We ran SevenNet-0 (machine-learned potential) on Ag2PbO2 (space group #15) and found that its formation energy per atom is -0.57 eV/atom.
We ran r2SCAN on CrFeB8 (space group #12) (remark: doubtful: it includes the strain energy of another functional's geometry) and found that its formation energy per atom is -0.16 eV/atom.
When SnPtSe4 (space group #164) ((0001) in-plane biaxial strain of -0.5%) is calculated with r2SCAN, the density of states N(E) averaged over approximately EF ± 0.2 eV is 0.102 states/eV per atom.
We ran PW91 on Ta2CrC2 (space group #166) and found that its DOS at EF is 0.534 states/eV per atom, its degree of spin polarisation around EF is 57.88 % and its largest local spin magnetic moment μ_spin is 1.448 Bohr magnetons.
When ScAlAs2 (space group P3m1) is calculated with LDA, the CBM effective mass is 0.70 m₀.
We ran AM05 on CoNi3SiGe3 (space group Pm) and found that its formation energy per atom is -0.39 eV/atom.
We ran GFN1-xTB (tight binding) on alpha-Sn (space group Fd-3m) (at 3 GPa) and found that its atomic volume is 32.9 Å3/atom. Experiment gives Sn (Fd-3m) at ambient pressure a volume of 34.19 Å³/atom (diffraction).
We ran r2SCAN on RuCuAl2 (space group #123) (remark: without LO-TO splitting) and found that its highest Γ-point phonon frequency is 421 cm⁻¹.
We ran PBE+U on KGd2Cu3S5 (space group #63) and found that its atomic volume is 21.0 Å3/atom.
We ran PBEsol on ScGaO3 (space group #12) (-1% [100] uniaxial strain) and found that its elastic strain energy is 0.618 meV per atom and its axial stress under uniaxial loading (tensile positive) is -1.514 GPa.
We ran PBE+D3(BJ) on VPt3Se8 (space group P-3m1) (-1% uniaxial strain along [1-100]) and found that its total magnetic moment per atom is 0.14 Bohr magnetons per atom.
When CuCd2GaS4 (space group #121) ((100) in-plane biaxial strain of -3.6%) is calculated with r2SCAN, the wavenumber of the lowest-lying optical phonon at the Brillouin zone centre (negative if imaginary) is 57.75 cm⁻¹.
When BiSbSe3 (space group #160) is calculated with r2SCAN, the computed band gap is 0.32 eV.
When NiFe (space group #221) is calculated with r2SCAN, the density of states N(E) averaged over approximately EF ± 0.2 eV is 1.282 states/eV per atom, the mean magnitude of the group velocity on the Fermi surface is 3.163 10⁵ m/s, the degree of spin polarisation around EF is -78.44 % and the largest local spin magnetic moment μ_spin is 3.096 Bohr magnetons. Experimentally, Fe0.5Ni0.5 (alloy, Fm-3m) has an ordered moment of 2.6 μB (for Fe, neutron diffraction and magnetometry).
When Ni-diopside (CaNiSi2O6) is calculated with PBEsol, the largest local spin magnetic moment μ_spin is 1.646 Bohr magnetons.
When AgAs2 (space group I4/mcm) is calculated with PBE, the formation energy per atom is 0.27 eV/atom.
When ordered Hf0.5Zr0.5NbO4 (space group #10) (-0.8% [001] uniaxial strain) is calculated with PBE, the length of lattice vector a is 6.202 Å, the b lattice parameter is 3.578 Å, the cell length c is 6.144 Å, the mass per unit volume is 7.536 g cm⁻³, the mean nearest-neighbor separation is 2.168 Å and the min. Nb–1NN distance is 2.155 Å.
We ran WC on PbAl2HfO6 (space group #44) and found that its directionally averaged hole effective mass (harmonic mean) is 1.272 m₀.
We ran PBE0@PBE on Ba3B2N4 (space group P212121) and found that its computed band gap is 4.32 eV.
When cubic perovskite KSnI3 (space group Pm-3m) (at 8 GPa) is calculated with PBEsol (remark: doubtful: the k-mesh, or the interpolation on it, may be too coarse), the wavenumber of the lowest-lying optical phonon at the Brillouin zone centre (negative if imaginary) is -44.49 cm⁻¹.
When CrWN2 (space group P-6m2) (-1.5% biaxial strain in the (0001) plane, other dimensions held) is calculated with PBEsol, the density of states N(E) averaged over approximately EF ± 0.2 eV is 0.746 states/eV per atom, the mean magnitude of the group velocity on the Fermi surface is 3.672 10⁵ m/s, the largest local spin magnetic moment μ_spin is 0.018 Bohr magnetons and the elastic strain energy is 11.42 meV per atom.
We ran PBEsol on Sr2TiNbO6 (space group P4/mmm) and found that its formation energy per atom is -3.11 eV/atom.
We ran rigid-ion Morse (force field) on Mg2ZnO3 (space group #12) ((001) in-plane biaxial strain of +0.75%) and found that its atomic volume is 9.5 Å3/atom.
We ran LDA on ordered Sn0.2Si0.8C (space group #119) (remark: doubtful) and found that its directionally averaged hole effective mass (harmonic mean) is 0.547 m₀.
When Cd3Mg4O7 (space group #44) (+1% [010] uniaxial strain) is calculated with PBEsol, the CBM effective mass is 0.24 m₀.
We ran BLYP on AlSc3O6 (space group R3) (-3% uniaxial strain along [0001]) and found that its computed band gap is 4.22 eV.
When Ca2TiSnO6 (space group Pmm2) is calculated with PBEsol (remark: doubtful), the directionally averaged hole effective mass (harmonic mean) is 1.639 m₀.
We ran r²SCAN+D3(BJ) on simple cubic Si ((111) in-plane biaxial strain of -1%) and found that its density of states N(E) averaged over approximately EF ± 0.2 eV is 0.382 states/eV per atom, its mean magnitude of the group velocity on the Fermi surface is 13.51 10⁵ m/s, its elastic strain energy is 1.509 meV per atom and its ⟨σ∥⟩ (tension positive) is -1.301 GPa.
We ran PBEsol on RuIrGa2 (space group #123) (at the lattice parameters of RuNiGa2) and found that its DOS at EF is 0.418 states/eV per atom and its mean magnitude of the group velocity on the Fermi surface is 5.303 10⁵ m/s.
We ran PBEsol on ordered AlP0.5As0.5 (space group #156) and found that its G_Hill is 40.96 GPa, its VRH-averaged elastic modulus E is 104.8 GPa, its elastic constant C11 is 139.8 GPa, its elastic constant C12 is 55.54 GPa and its elastic constant C13 is 40.76 GPa.
We ran HSE06 on ordered HfS1.5Se0.5 (space group #156) ((0001) in-plane biaxial strain of -3%) (remark: doubtful: the step to a band edge, which was taken from another method's bands, may not hold here) and found that its computed lowest direct band-gap energy E_dir is 1.927 eV.
We ran MACE-MPA-0 (machine-learned potential) on Co2ZrTi2 (space group #139) (remark: doubtful: it relaxed to a cell whose proportions differ from the given one's by over 8%) and found that its formation energy per atom is -0.07 eV/atom.